Simulation summary

Crystal	Space group	Functional	Mean atomic volume [Å3/atom]	observed
Ga	Cmcm	r2SCAN+D3(BJ)	17.7	volume 18.68 Å³/atom (257 K, diffraction)